Comparing methods with experiment: band gap

V11Ge8 (Pnma). Calculations give 0.00 eV with r2SCAN. Measurements give 0 eV (metallic, no gap).

SnTaS2 (P63/mmc). Calculations give 0.00 eV with PBE, 0.00 eV with HSEsol, 0.00 eV with HSE06, 0.00 eV with r2SCAN, 0.00 eV with revTPSS, 0.00 eV with PBEsol, 0.00 eV with TPSS and 0.00 eV with WC. Experiment gives 0 eV (a metal, no gap).

Sc(IO3)3 (P63). Calculations give 3.27 eV with PBEsol, 4.27 eV with r2SCAN, 2.16 eV with LDA, 3.18 eV with WC, 4.43 eV with HSE03 and 6.12 eV with G0W0 with spin-orbit coupling. Measurements give 4.52 eV (UV-vis-NIR optical absorption edge).

BiO2 (C2/c). Calculations give 1.31 eV with HLE16, 2.87 eV with DD-RSH-CAM, 1.18 eV with PBEsol, 2.51 eV with G0W0 from r²SCAN, 2.35 eV with HSE06, 1.09 eV with LDA, 1.64 eV with r2SCAN and 1.06 eV with optB86b-vdW. Experiment gives 2.0 eV (optical gap, monoclinic, powder, UV-Vis diffuse reflectance).

B2 YZn (Pm-3m). Calculations give 0.00 eV with LDA, 0.00 eV with PBEsol, 0.00 eV with RPBE, 0.00 eV with BLYP, 0.00 eV with SCAN, 0.00 eV with PBE, 0.00 eV with PBE+SOC and 0.00 eV with r2SCAN. Measurements give 0 eV (a metal, no gap).

stibiocolumbite (NbSbO4). Calculations give 2.99 eV with r2SCAN, 4.46 eV with PBE0, 2.61 eV with PBEsol, 2.60 eV with PBE, 3.72 eV with HSE06, 2.90 eV with r²SCAN+rVV10, corrected for spin-orbit coupling, 2.57 eV with LDA and 4.15 eV with GW (G0W0 from r²SCAN). Measurements give 3.1 eV (powder, diffuse reflectance) and 3.12 eV (powder).

BiTeBr (P3m1). Calculations give 2.44 eV with PBE0, 1.35 eV with PBE, 1.08 eV with optB86b-vdW, 1.59 eV with HSE06+D3, 0.89 eV with LDA, 1.55 eV with r2SCAN, 1.48 eV with r²SCAN+D4 and 1.71 eV with HSE06. Experiment gives 0.47 eV (295 K, indirect, absorption edge), 0.6 eV (CdI2 type, approximate value) and 0.62 eV.

CaLa4Ti4O15 (P-3c1). Calculations give 3.19 eV with r2SCAN and 2.77 eV with PBEsol. Measurements give 3.79 eV (powder, diffuse reflectance onset).